Calculated properties

Pnma BaCu2S2(001) on P3121 Te(10-10) by r²SCAN+rVV10 -> work of separation W_sep 0.845 J/m2, shortest interatomic distance across the interface 2.51 Å, dipole-induced potential shift at the interface 0.286 eV
Sb2S3(100) [Pnma] covered by Pb(100) [Fm-3m] by r²SCAN+rVV10 with HSE06 band edges (remark: this method failed a lab check: a barrier's change between two metals on one substrate) -> n-type SBH 0.225 eV, p-type SBH 1.56 eV
Si2CN4(100) [Aea2] covered by Cr3Si(100) [Pm-3n] by r²SCAN+rVV10 with HSE06 band edges (remark: this method failed a lab check: a barrier's change between two metals on one substrate) -> n-type SBH 2.99 eV, p-type SBH 2.78 eV
Ca3VN3(001) [Cmcm] on a GaAs(110) [F-43m] substrate by r²SCAN+rVV10 -> work of separation W_sep 1.31 J/m2, shortest interatomic distance across the interface 2.02 Å, dipole-induced potential shift at the interface -1.68 eV
BaSe3(100) [P-421m] on a ZnTe(111)B [F-43m] substrate by r²SCAN+rVV10 -> work of separation W_sep 0.682 J/m2, shortest interatomic distance across the interface 2.42 Å, dipole-induced potential shift at the interface -0.385 eV
PbSb2O6-type SrSb2O6 (P-31m, #162) by DFT-r2SCAN -> V/N 15 Å^3/atom; vs measured: volume 14.35 Å³/atom (294 K, diffraction)
Sr4P2O(001) [I4/mmm] on a MoSe2(0001) [P63/mmc] substrate by r²SCAN+rVV10 -> work of separation W_sep 0.502 J/m2, shortest interatomic distance across the interface 3.13 Å, dipole-induced potential shift at the interface -1.05 eV
TiO2-terminated BaTiO3(001) (cubic perovskite type)–Ag(111) interface by r²SCAN+rVV10 -> interlayer distance at the interface 2.53 Å
YAlO3(001) (orthorhombic perovskite type)–Tl(0001) interface by r²SCAN+rVV10 -> interlayer distance at the interface 2.46 Å
Fm-3m Au(111) on P63/mmc GaS(0001) by r²SCAN+rVV10 -> shortest interatomic distance across the interface 2.81 Å, dipole-induced potential shift at the interface 0.822 eV
LaSF(001) [P4/nmm] on a Si(110) [Fd-3m] substrate, coincidence cell 2 by r²SCAN+rVV10 -> work of separation W_sep 0.951 J/m2, shortest interatomic distance across the interface 2.22 Å, dipole-induced potential shift at the interface -0.587 eV
MgPd(111) [Pm-3m] on a CoSi2(111) [Fm-3m] substrate by r²SCAN+rVV10 -> work of separation W_sep 2.80 J/m2, shortest interatomic distance across the interface 2.25 Å, contact potential difference Φ(MgPd) − Φ(CoSi2) -0.782 eV
AlV2C MAX phase by DFT-r2SCAN -> bulk modulus 186 GPa; vs measured: bulk modulus 201 GPa (MAX phase)
Os(0001) [P63/mmc] on a PrAlO3(10-11) [R-3c] substrate, coincidence cell 2 by r²SCAN+rVV10 -> shortest interatomic distance across the interface 2.13 Å, dipole-induced potential shift at the interface 1.81 eV
MgCl2(0001) [P-3m1] on a RbNdO2(0001) [R-3m] substrate by r²SCAN+rVV10 -> work of separation W_sep 0.147 J/m2, shortest interatomic distance across the interface 3.61 Å, dipole-induced potential shift at the interface 0.135 eV
BN(110) [F-43m]/La2O2Te(103) [I4/mmm] interface by r²SCAN+rVV10 with HSE06 band edges -> valence band offset (BN relative to La2O2Te) -2.76 eV, conduction band offset (BN relative to La2O2Te) 0.413 eV
Fm-3m Au(111) on I4/mmm RbAgO(101) by r²SCAN+rVV10 -> shortest interatomic distance across the interface 2.19 Å, dipole-induced potential shift at the interface 3.21 eV
interface of AlxGa1−xAs (x = 0.625) with AlAs (substrate: AlAs(001)) by HSE06 + spin-orbit coupling -> conduction band offset (AlAs relative to Al0.625Ga0.375As) -0.198 eV, valence band offset (Al0.625Ga0.375As relative to AlAs) 0.229 eV, calculated bandgap of Al0.625Ga0.375As 1.96 eV, calculated bandgap of AlAs 1.99 eV
Ti5Si4(100) [P41212] on a K2PtCl6(111) [Fm-3m] substrate by r²SCAN+rVV10 (remark: this method failed a lab check: work of separation) -> work of separation W_sep 2.10 J/m2
HfNI/Bi2Te3 van der Waals heterostructure by HSE06 with r²SCAN's spin-orbit shift -> calculated bandgap of HfNI 1.37 eV
Co2Si(001) [Pnma] on a RbSmO2(0001) [R-3m] substrate by r²SCAN+rVV10 -> shortest interatomic distance across the interface 3.42 Å, dipole-induced potential shift at the interface 3.02 eV
SrN2O6(100) [Pa-3] on a KF(100) [Fm-3m] substrate by r²SCAN+rVV10 -> work of separation W_sep 0.176 J/m2, shortest interatomic distance across the interface 3.01 Å, dipole-induced potential shift at the interface 0.0820 eV
BaTiO3(010) [Amm2]/Bi2O2Se(103) [I4/mmm] interface by r²SCAN+rVV10 with HSE06 band edges -> valence band offset (BaTiO3 relative to Bi2O2Se) -1.73 eV, conduction band offset (BaTiO3 relative to Bi2O2Se) 0.839 eV
CdZnTe2(100) [P-4m2] [zincblende (110)]/WSe2(0001) [P63/mmc] interface by r²SCAN+rVV10 with HSE06 band edges -> valence band offset (CdZnTe2 relative to WSe2) -0.186 eV, conduction band offset (CdZnTe2 relative to WSe2) -0.0723 eV